{"compound": "B2 LuPd", "method": "vdW-DF3-opt2", "average volume per atom [Å^3/atom]": 20, "observed": "volume 20.04 Å³/atom (diffraction)"}
{"compound": "hercynite (ferrous aluminate)", "method": "r2SCAN+rVV10", "E_form [eV/atom]": -2.8, "observed": "formation enthalpy -472.18 kcal/mol (298 K)"}
{"compound": "α-P4S3", "space_group": "Pnma", "method": "r2SCANh", "average volume per atom [Å^3/atom]": 27, "observed": "volume 24.29 Å³/atom (diffraction)"}
{"compound": "rubidium tetrachloroaurate(III)", "space_group": "C2/c", "method": "HSE06", "lattice parameter a [Å]": 12.660, "cell parameter along the b axis [Å]": 6.019, "unit cell dimension c [Å]": 10.286, "lattice parameter β [degrees]": 101.93, "observed": "b = 5.902 Å (crystal structure determination, on the paper's own axes)"}
{"compound": "hcp scandium", "space_group": "P63/mmc", "method": "r2SCAN+D4", "elastic modulus C33 [GPa]": 126, "elastic modulus C44 [GPa]": 35.8, "elastic modulus C66 [GPa]": 33.2, "observed": "C33 107 GPa (295 K, measured values compiled by Hearmon), C44 27.2 GPa (α, close-packed hexagonal, single crystal, 300 K), C66 29.8 GPa (hcp, 300 K)"}
{"compound": "xenotime YPO4", "space_group": "I41/amd", "method": "HSE06", "highest Γ-point phonon frequency including LO-TO splitting [cm^-1]": 1202}
{"compound": "CaTa4O11", "space_group": "P6322", "method": "HSEsol", "average volume per atom [Å^3/atom]": 13, "observed": "volume 12.84 Å³/atom (diffraction)"}
{"compound": "matlockite-type lead bromide fluoride", "method": "HSE06+D3", "computed band gap [eV]": 3.5}
{"compound": "Ba3Gd2P4S16", "space_group": "Pbcn", "method": "r2SCAN0", "computed band gap [eV]": 4.4}
{"compound": "CsTmZnTe3", "space_group": "Cmcm", "method": "optB88-vdW", "lattice parameter a [Å]": 4.381, "cell parameter along the b axis [Å]": 16.756, "unit cell dimension c [Å]": 11.585, "observed": "a = 4.347, b = 16.712, c = 11.516 Å (153 K, diffraction, on the paper's own axes)"}
{"compound": "tetragonal Na3PS4", "space_group": "P-421c", "method": "r2SCAN0", "remark": "the highest of several in any direction", "ω_LO(Γ) [cm^-1]": 590}
{"compound": "CsHoZnTe3", "space_group": "Cmcm", "system": "on the r2SCAN+rVV10 structure", "method": "G₀W₀@PBE", "remark": "4f levels left out", "computed minimum direct band gap [eV]": 2.49, "observed": "band gap 2.12 eV (approximate value)"}